{"formula": "HgZn4S5", "sg": "R3m, #160", "xc": "DFT (PBEsol)", "theoretical smallest direct gap [eV]": 0.870}
{"formula": "AuAg3Sn4", "sg": "C2/m, #12", "case": "lattice parameters set to AuCu3Sn4 values", "xc": "DFT (PBEsol)", "theoretical band gap [eV]": 0.0}
{"formula": "trigonal Te", "sg": "P3121", "case": "+3% biaxial strain in the (0001) plane", "xc": "DFT-LDA", "volume [Å³ per atom]": 33, "lab value": "unstrained Te (P3121): volume = 33.94 Å³/atom (diffraction)"}
{"formula": "Y2MnAlO6", "sg": "R-3, #148", "xc": "DFT (PBEsol)", "density of states within about 0.2 eV of the Fermi level [states/eV per atom]": 0.390, "spin polarisation near the Fermi level [%]": 100, "largest spin moment on one atom [μB]": 3.816}
{"formula": "KLaAsCl", "sg": "R3m, #160", "xc": "PET-OMAD-S (machine-learned potential)", "bulk modulus [GPa]": 28}
{"formula": "Mg7HgSe6Te2", "sg": "Amm2", "xc": "PET-OMAD-S (machine-learned potential)", "shear modulus (Hill average) [GPa]": 12.41, "Young's modulus (Hill average) [GPa]": 33.92}
{"formula": "NaI", "sg": "Fm-3m, #225", "case": "under biaxial strain of +2.4% in the (001) plane", "xc": "DFT (PBEsol)", "energy relative to the unstrained cell [meV/atom]": 3.391, "mean in-plane stress, positive in tension [GPa]": 0.837}
{"formula": "InAl5N6", "sg": "R3, #146", "xc": "DFT (PBEsol)", "hole mass (harmonic mean over directions) [m_e]": 0.804}
{"formula": "Sn3SSeTe", "sg": "P3m1, #156", "xc": "r²SCAN+rVV10", "remark": "doubtful", "hole mass (harmonic mean over directions) [m_e]": 0.199}
{"formula": "Nb4CN3", "sg": "P-3m1, #164", "case": "uniaxial strain ∥ [0001]: +1.5%", "xc": "DFT (PBEsol)", "volume [Å³ per atom]": 11}
{"formula": "1T-HfSe2", "sg": "P-3m1, #164", "case": "uniaxial strain ∥ [11-20]: -1.5%", "xc": "rev-vdW-DF2", "lowest optical phonon at the zone centre (negative if imaginary) [cm⁻¹]": 97.45}
{"formula": "SnGeBi2Te5", "sg": "P1, #1", "case": "P1 chemical order, 56% hetero-pairs", "xc": "DFT (PBEsol)", "energy of formation [eV per atom]": -0.2}